Computed values

CePtIn$_{2}$ [Cmcm]
functional: DFT (PBEsol)
net spin moment: 0.14 μB/atom

Nb$_{2}$Ir$_{2}$In [P4/mbm]
functional: MACE-MPA-0 (machine-learned potential)
V/N: 17.7 Å³/atom

Pt$_{3}$CoCu$_{6}$Al$_{2}$ [Cm]
functional: SevenNet-0 (machine-learned potential)
heat of formation: -0.30 eV atom⁻¹

BBr$_{3}$ [P6$_{3}$/m], under an applied pressure of 8 GPa
functional: DFT-LDA
VRH shear modulus G: 27.71 GPa
modulus of elasticity (Hill average): 71.53 GPa
elastic tensor component C$_{11}$: 114.8 GPa
elastic tensor component C$_{12}$: 36.09 GPa
elastic tensor component C$_{13}$: 31.44 GPa

Dy$_{2}$O$_{2}$Se [P$\bar{3}$m1]
functional: HSEsol
net spin moment: 2.00 μB/atom

FeTi$_{2}$Si$_{2}$ [Immm]
functional: hybrid DFT (HSE06)
V/N: 13.5 Å³/atom

YRu2Cu3 [P6/mmm]
functional: DFT (PBEsol)
lowest Γ-point phonon frequency excluding acoustic modes (imaginary reported as negative): 27.82 cm-1

Cu$_{7}$PtAu [Imm2], under biaxial strain of +2.4% in the (100) plane, other dimensions fixed
functional: DFT (r2SCAN)
nearest-neighbor distance averaged over all atoms: 2.579 Å
d$_{min}$(Au–first shell): 2.687 Å
longest Au bond length in the first coordination shell: 2.734 Å

LaGa2 [P6/mmm]
functional: HISS
calculated band gap: 0.00 eV
measured: band gap 0 eV (a metal, no gap)

tialite (Al$_{2}$TiO$_{5}$), under biaxial strain of +2.4% in the (001) plane, other dimensions fixed
functional: DFT (r2SCAN)
nearest-neighbor distance averaged over all atoms: 1.886 Å
d$_{min}$(O–first shell): 1.855 Å
longest O bond length in the first coordination shell: 2.143 Å

Sc$_{2}$Mn$_{2}$Ga$_{2}$C [C2/m], under an applied pressure of 20 GPa
functional: DFT (PBEsol)
longest Mn bond length in the first coordination shell: 1.779 Å
(V − V$_{0}$)/V$_{0}$: -10.70 %

C$_{20}$H$_{28}$S$_{4}$ [P$\bar{1}$]
functional: rVV10
remark: doubtful: the cell isn't fully relaxed
electron effective mass: 1.40 m_0

GdSH [P$\bar{6}$m2]
functional: SCAN+rVV10
net spin moment: 2.33 μB/atom

La12Zn3Al [P4/mmm]
functional: hybrid DFT (HSE06)
V/N: 31.2 Å³/atom

La$_{2}$Cu$_{2}$S$_{5}$ [P4$_{2}$/m]
functional: hybrid DFT (HSE06)
calculated band gap: 0.00 eV

Sc2SnGeO5 [P3m1]
functional: r²SCAN+rVV10
optical reflectance for 589 nm light: 22.23 %
589 nm refractive index: 2.634
589 nm extinction coefficient: 0.585
193 nm refractive index: 2.116
193 nm extinction coefficient: 1.826

Li2MgSnSe4 [I-4]
functional: DFT (PBEsol)
heat of formation: -0.91 eV atom⁻¹

In$_{2}$Ga$_{4}$AsPSb$_{4}$ [Cm], constrained to the In$_{2}$Al$_{4}$AsPSb$_{4}$ lattice
functional: DFT (PBEsol)
mean density of states in a window of roughly ±0.4 eV centred on E$_{F}$: 0.111 states/eV per atom

ScIn2Ga2N5 [Imm2]
functional: DFT (r2SCAN)
bulk modulus B: 159 GPa

ordered Ge$_{0.125}$Si$_{0.875}$ [R$\bar{3}$m], +1.6% biaxial strain parallel to (0001)
functional: DFT (r2SCAN)
mean density of states in a window of roughly ±0.2 eV centred on E$_{F}$: 0.422 states/eV per atom
strain-induced change in total energy: 5.734 meV atom⁻¹
half-trace of the in-plane stress tensor (compression negative): 2.617 GPa

GaSiO$_{3}$ [P$\bar{3}$1m], [1$\bar{1}$00], [0001] shear strain component = +1.5%
functional: LAK
remark: doubtful: the cell may not be fully relaxed
electron effective mass: 0.40 m_0

MgMn$_{3}$Te$_{4}$ [P$\bar{4}$3m]
functional: DFT (PBEsol)
remark: not the ground state; doubtful: the gap is so narrow that the bands may be inverted
hole conductivity effective mass (directional harmonic mean): 0.224 m_0

Cs$_{2}$NaZnF$_{6}$ [Fm$\bar{3}$m]
functional: DFT (PBEsol)
VRH shear modulus G: 18.87 GPa
modulus of elasticity (Hill average): 48.91 GPa
Poisson's ratio (Voigt–Reuss–Hill average): 0.296
longitudinal acoustic velocity (polycrystalline average): 3.703 km s⁻¹
polycrystalline shear wave velocity: 1.992 km s⁻¹
elastic Debye temperature θ$_{D}$: 260.9 K

Tl3WO3F3 [R3]
functional: hybrid DFT (HSE06)
electron effective mass: 0.72 m_0

ordered PbCd$_{2}$Se$_{1.5}$Te$_{1.5}$ [Cm], under an applied pressure of 1.5 GPa
functional: hybrid DFT (HSE06)
calculated band gap: 1.50 eV

Pt$_{2}$Au$_{3}$ [R$\bar{3}$m], under an applied pressure of 4 GPa
functional: EAM (force field)
V/N: 17.0 Å³/atom

MgHfO$_{3}$ [P4mm]
functional: rev-vdW-DF2
remark: doubtful
hole conductivity effective mass (directional harmonic mean): 1.742 m_0

LuCu$_{2}$As$_{2}$ [P$\bar{3}$m1]
functional: MACE-MPA-0 (machine-learned potential)
elastic tensor component C$_{44}$: 22.16 GPa
Poisson's ratio (Voigt–Reuss–Hill average): 0.345
longitudinal acoustic velocity (polycrystalline average): 4.184 km s⁻¹
polycrystalline shear wave velocity: 2.036 km s⁻¹
elastic Debye temperature θ$_{D}$: 258.8 K

PbSnSe2 [Amm2], -1% uniaxial strain along [010]
functional: DFT-LDA
calculated minimum direct energy gap: 0.427 eV

Ti$_{4}$MnAu$_{3}$ [P4/mmm], constrained to the Ti$_{4}$MnCu$_{3}$ lattice
functional: hybrid DFT (HSE06)
calculated band gap: 0.00 eV

Mn2CoZn [F-43m]
functional: DFT (PBEsol)
remark: not the ground state
lowest Γ-point phonon frequency excluding acoustic modes (imaginary reported as negative): 179.6 cm-1

MnP-type PdGe [Pnma]
functional: DFT (PBEsol)
V/N: 15.8 Å³/atom
measured: volume 15.75 Å³/atom (diffraction)